Simulation summary

CsZnCl₃ in #166 by SevenNet-0 (machine-learned potential) → volume 28.1 Å³ per atom
YMnCo in Imma, +2% biaxial strain in the (001) plane by MACE-MPA-0 (machine-learned potential) → volume 16.6 Å³ per atom
RuCo3Si4 in R3, +1% uniaxial strain along [1-100] by DFT-PBEsol → volume 11.3 Å³ per atom
ordered Hf₀.₅Zr₀.₅SSe in #156, +1.2% biaxial strain in the (0001) plane by PBE+D3(BJ) → volume 23.4 Å³ per atom
NbCrN₂ in #123, -3% uniaxial strain along [100] by DFT-PBEsol → volume 9.5 Å³ per atom
fcc cobalt by DFT (LDA) → volume 10.2 Å³ per atom [expt.: volume = 11.13 Å³/atom (291 K, diffraction)]
Ga₅AlAs₆ in #156 by PET-MAD-S 1.6 (machine-learned potential) → volume 22.8 Å³ per atom
CoNi in P4/mmm by MACE-MPA-0 (machine-learned potential) → volume 10.9 Å³ per atom
Be4TeSe3 in P-43m by DFT-PBEsol → volume 18.2 Å³ per atom
SbVSe₄ in #194 by PBE+D3(BJ) → volume 22.1 Å³ per atom
ordered Sb₂S₁.₅Te₁.₅ in #12 by MACE-MPA-0+D3(BJ) (machine-learned potential) → volume 28.6 Å³ per atom
Hf₂Nb₃N₅ in #166 by DFT-PBEsol → volume 10.8 Å³ per atom
ordered MoS₁.₅Se₀.₅ in #25, +2.4% biaxial strain in the (010) plane by GFN1-xTB (tight binding) (remark: doubtful: it relaxed to a cell whose proportions differ from the given one's by over 8%) → volume 19.2 Å³ per atom
siderite (ferrous carbonate) in #167, +3% uniaxial strain along [1-100] by DFT-r2SCAN → volume 9.7 Å³ per atom [expt.: unstrained FeCO3 (R-3c): volume = 9.76 Å³/atom (diffraction)]
ferrous sulfide (FeS) in #129 by PBE+D3(BJ) → volume 15.4 Å³ per atom [expt.: volume = 17.03 Å³/atom (298 K, diffraction)]
ordered In₀.₁₂₅Ga₀.₅Al₀.₃₇₅Sb in #160 by DFT-r2SCAN → volume 29.9 Å³ per atom